* CsBrF$_{6}$ (No. 166): PBEsol+D3 calculated energy gap 3.76 eV
* Pd$_{2}$TeSe$_{6}$ (No. 162), (0001) surface plane, 19.4 Å film: DFT (PBEsol) calculated energy gap 0.00 eV
* HfVAu$_{4}$ (No. 123), (110) surface plane, 4.9 Å film: HSE06 hybrid DFT calculated energy gap 0.00 eV
* SnSSe (No. 186), sheet, 4 layers: PBE0@PBE calculated energy gap 1.59 eV [expt.: SnSSe (alloy, P-3m1): band gap 1.59 eV (nanostructure, diffuse reflectance)]
* NbWSi2C4 (P3m1), (11-20) surface, 7.8 Å film: HISS calculated energy gap 0.00 eV
* HgZn$_{4}$S$_{3}$Te$_{2}$ (No. 160), (11$\bar{2}$0) surface plane, 6.1 Å film: PBEsol+D3(BJ) calculated energy gap 2.01 eV
* Hf3Cu2Al7 (R-3m): BEEF-vdW calculated energy gap 0.00 eV
* Ca$_{2}$ZrPbO$_{6}$ (No. 146): DFT (PBEsol) calculated energy gap 2.51 eV